First-principles data

* GeSi7 [R-3m]: r²SCAN+rVV10 calculated E_gap 0.68 eV
* rhombohedral As10 Cs3 Ga13 [R-3]: DFT (r2SCAN) mean atomic volume 24.6 A^3/atom
* orthorhombic Ge3 Mg2 O8 [Pmn21]: hybrid DFT (HSE06) E_f -2.07 eV per atom
* epsilon carbide (Fe3C): DFT (r2SCAN) largest atom-resolved magnetic moment 2.32 μB, magnetization 2.00 T, absolute value of the spin polarization at E_F 45 %, energy of the lowest non-ferromagnetic order relative to the ferromagnetic state 25 meV per magnetic atom; vs measured: Fe3C (cementite, Pnma): saturation magnetisation 1.2 T (saturation induction, approximate)
* monoclinic Cd1 In4 Li4 S6 Se4 Zn1 [C2]: r²SCAN+rVV10 E_f -1.03 eV per atom
* rhombohedral niobium tin carbide [R-3m]: DFT (r2SCAN) net magnetic moment μ 0.00 μB per atom
* orthorhombic Ag5 Sn3 Sr2 [Ibam]: DFT (r2SCAN) calculated density 7.14 g/cm3, formation energy ΔE_cp relative to the most competing phases 45 meV atom⁻¹, E_coh per atom 3.09 eV per atom, electronic density of states at the Fermi level N(E_F) 0.36 per eV per atom
* monoclinic B2 Na4 O5 [C2/c]: DFT (r2SCAN) mean atomic volume 12.7 A^3/atom; vs measured: volume 11.42 Å³/atom (diffraction)
* monoclinic Hf7 Ni1 O16 [C2/c]: hybrid DFT (HSE06) calculated band-gap energy (incl. SOC) 2.68 eV
* Ir3Pt2Bi2Sb4 [P-3m1]: r²SCAN+D4 net magnetic moment μ 0.00 μB per atom
* (010) orthorhombic O40 Pb7 Pt1 Ti16 surface [Amm2]: DFT (r2SCAN) E_surf 0.80 J/m²
* triclinic Au1 Na23 O36 Si12 [P1]: hybrid DFT (HSE06) mean atomic volume 13.2 A^3/atom
* hexagonal I1 N1 Sc2 [P63/mmc]: DFT (r2SCAN) K_0 90 GPa
* hexagonal Co1 La4 Ni16 Ru3 [P-6]: DFT (r2SCAN) K_0 128 GPa
* Sr2C3 [C2/m], (010) surface: the study of adsorption in HSE06+D4 (starting from r²SCAN's structures) HSE06-D4 E_ad of O -0.29 eV, HSE06-D4 E_ad of S -1.69 eV, HSE06-D4 adsorption energy of O relative to that of S 1.40 eV
* tetragonal Al4 As3 Ga2 Sb3 [P-4m2]: r²SCAN+rVV10 mean atomic volume 25.6 A^3/atom
* Tc3Pt [P63/mmc], slab: large: RPBE difference in energy of adsorption (N minus O) at the GGA-RPBE level 0.07 eV
* Mg26ZnS27 [F-43m]: DFT (r2SCAN) self-trapping energy of the hole polaron 0.22 eV, energy of the self-trapped hole level above the valence band maximum 0.92 eV
* PdCu3Sb [P4/nmm]: DFT (r2SCAN) net magnetic moment μ 0.00 μB per atom
* tetragonal Cr1 O4 Zn2 [P4122]: DFT (r2SCAN) calculated density 5.64 g/cm3, formation energy ΔE_cp relative to the most competing phases 54 meV atom⁻¹, E_coh per atom 4.38 eV per atom
* vulcanite CuTe [Pmmn]: r²SCAN+rVV10 net magnetic moment μ 0.00 μB per atom
* cubic As1 Ni1 Zn1 [P-43m]: DFT (r2SCAN) net magnetic moment μ 0.00 μB per atom
* (01-12) trigonal Cs1 Te4 Y1 Zn2 surface [P-3m1]: HSE06, as a correction to r²SCAN+rVV10 HSE06 ionization potential 4.54 eV, E_vac − E_CBM (HSE06, most stable face) 2.95 eV
* trigonal Fe2 Ge1 [P-3m1]: DFT (r2SCAN) calculated density 8.10 g/cm3, formation energy ΔE_cp relative to the most competing phases 135 meV atom⁻¹, E_coh per atom 4.34 eV per atom, electronic density of states at the Fermi level N(E_F) 0.50 per eV per atom
* rhombohedral Mg24 Pt15 Zn10 [R3m]: DFT (r2SCAN) mean atomic volume 17.1 A^3/atom
* antifluorite disodium oxide: DFT (r2SCAN) calculated density 2.48 g/cm3, formation energy ΔE_cp relative to the most competing phases -383 meV atom⁻¹, E_coh per atom 3.02 eV per atom; vs measured: density 2.39 g/cm³ (fluorite, X-ray), cohesive energy 3.03 eV per atom (heats of formation)
* Ti3Ta2Re4Pd [P4/mmm], (101) surface: DFT (r2SCAN) E_surf 3.12 J/m²
* orthorhombic O6 Sn1 Ti2 [Imma]: r²SCAN+U E_f -2.81 eV per atom
* MgCo4ZnB4 [P2/c], (010) surface, slab: large: RPBE DFT-RPBE adsorption energy E_ads of C 2.73 eV, DFT-RPBE adsorption energy E_ads of O -0.67 eV, difference in energy of adsorption (C minus O) at the GGA-RPBE level 3.40 eV
* Rb2CdO2 [I4/mmm]: DFT (r2SCAN) calculated density 4.31 g/cm3, formation energy ΔE_cp relative to the most competing phases 48 meV atom⁻¹, E_coh per atom 2.85 eV per atom
* Na3C26(BH4)2 [P1]: r²SCAN+rVV10 calculated density 1.84 g/cm3, formation energy ΔE_cp relative to the most competing phases 7 meV atom⁻¹, E_coh per atom 6.15 eV per atom, electronic density of states at the Fermi level N(E_F) 0.07 per eV per atom
* cubic As8 Ga13 Ge13 K6 [F-43m]: r²SCAN+rVV10 mean atomic volume 23.3 A^3/atom